| Compound | Space group | Case | experiment | Method | Remark | Result |
|---|---|---|---|---|---|---|
| AuCuIn₂Te₄ | I4̄2m | - | - | PET-OMat-S (machine-learned potential) | - | minimum optical phonon frequency ω_min at the Γ point (imaginary modes negative) 21.23 1/cm |
| hexagonal diamond Si | P63/mmc | +1.5% shear strain between [1-100] and [0001] | - | HSE06 | - | minimum optical phonon frequency ω_min at the Γ point (imaginary modes negative) 108.0 1/cm |
| HgSeTe₂Zn₂ | Imm2 | -0.5% uniaxial strain along [010] | - | PBEsol | - | minimum optical phonon frequency ω_min at the Γ point (imaginary modes negative) 28.69 1/cm |
| AuNbTi | P4/nmm | - | - | PBEsol | - | minimum optical phonon frequency ω_min at the Γ point (imaginary modes negative) 83.54 1/cm; ab-plane electron-phonon resistivity at 300 K 21.29 micro-ohm cm; phonon-limited resistivity along the c axis at 300 K 42.42 micro-ohm cm; λ_ep 0.557; electron mean free path (EMFP) at 300 K 3.963 nm |
| La₂RhTe | R3̄m | - | - | PET-OMat-S (machine-learned potential) | - | minimum optical phonon frequency ω_min at the Γ point (imaginary modes negative) 70.62 1/cm |
| F₆MnRh | R3̄ | - | - | r²SCAN | not the ground state; doubtful: the run may have ended in a false, metastable or unconverged electronic or spin state | minimum optical phonon frequency ω_min at the Γ point (imaginary modes negative) -1288 1/cm |
| LuNi₂Si₂ | I4/mmm | -2% uniaxial strain along [100] | - | r²SCAN | - | minimum optical phonon frequency ω_min at the Γ point (imaginary modes negative) 140.8 1/cm |
| Mg₃Te₄Zn | P4̄3m | +4.5% biaxial strain in the (111) plane, other dimensions held | - | r²SCAN | - | minimum optical phonon frequency ω_min at the Γ point (imaginary modes negative) 64.38 1/cm; average ε_∞ 5.594; long-wavelength refractive index n_∞ averaged over polarisation directions 2.365 |
| CLa₂RhZn | P4/mmm | - | - | HSE06 | - | minimum optical phonon frequency ω_min at the Γ point (imaginary modes negative) 31.74 1/cm |
| Al₂BiSb | I4̄2d | - | - | MACE-MPA-0 (machine-learned potential) | - | minimum optical phonon frequency ω_min at the Γ point (imaginary modes negative) 59.41 1/cm |
| AuIn₂Pd | P3̄m1 | -1.5% biaxial strain in the (0001) plane | - | PET-OMat-S (machine-learned potential) | - | minimum optical phonon frequency ω_min at the Γ point (imaginary modes negative) 81.91 1/cm |
| wurtzite lithium fluoride | P6₃mc | - | LiF (Fm-3m): thermal conductivity 11.3 W/(m K) (300 K), thermal conductivity 14.2 W/(m K) (295 K, experimental value quoted from Sirdeshmukh's Alkali Halides handbook), thermal conductivity 11 W/(m K) | PBEsol | - | minimum optical phonon frequency ω_min at the Γ point (imaginary modes negative) 146.6 1/cm; mean phonon thermal conductivity κ_ph at a temperature of 300 K 28.23 W/m-K; κ_L perpendicular to c at 300 K 25.88 W/m-K; lattice thermal conductivity parallel to c (300 K) 32.93 W/m-K; average lattice thermal conductivity of the isotopically pure crystal at 300 K 28.44 W/m-K |